Calculations on SiO2 (I41/amd) (on the lattice of GeO2) with r2SCAN+D3(BJ) yield a calculated min. direct gap of 4.806 eV. Measurements on unstrained SiO2 (P42/mnm) find an optical gap of 8.75 eV (single crystal, 290 K, optical absorption threshold).
With HSE06, we obtain for CdHg2ZnTeS3 (Amm2) (+2.25% shear strain between [010] and [001]) a calculated min. direct gap of 0.900 eV, a strain energy per atom of 1.260 meV per atom and a tangential stress of 0.664 GPa.
With HSE06, we obtain for In3AlSb2As2 (C2) (at 0.5 GPa) a calculated min. direct gap of 0.825 eV.
Calculations on Al3AsSb2 (Imm2) (at 3 GPa) with MGGAC yield a calculated min. direct gap of 1.792 eV.
Calculations on Sr3Ga3Ge2SbO14 (P321) (biaxially strained by +3% in the (0001) plane) with PBEsol+D3(BJ) yield a calculated min. direct gap of 3.118 eV.
Calculations on BaAl2SiSe6 (P1) (-1.2% biaxial strain in the (010) plane) with HSE06 yield a calculated min. direct gap of 3.361 eV, a strain energy per atom of 1.350 meV per atom and an average in-plane stress (tensile positive) of -0.685 GPa.
Calculations on CsRbCa2Sb2 (P4mm) with RS-DDH yield a calculated min. direct gap of 2.480 eV.
Calculations on zinc-blende ZnTe (+2.25% [110]/[001] shear strain) with DD-r2SCANH yield a calculated min. direct gap of 2.312 eV. As measured, unstrained ZnTe (cubic, F-43m) has a band gap of 2.25 eV (300 K).
Calculations on KLiMg2Bi2 (P4mm) with HSE06 yield a calculated min. direct gap of 0.979 eV.
With r2SCAN50, we obtain for BeSiSb2 (I-42d) a calculated min. direct gap of 3.183 eV.
With MS2, we obtain for Ga3P2As (P3m1) (biaxially strained by -1.5% in the (0001) plane) a calculated min. direct gap of 1.701 eV.
Calculations on Ba3O2S (P-3m1) with HSE06 yield a calculated min. direct gap of 3.162 eV.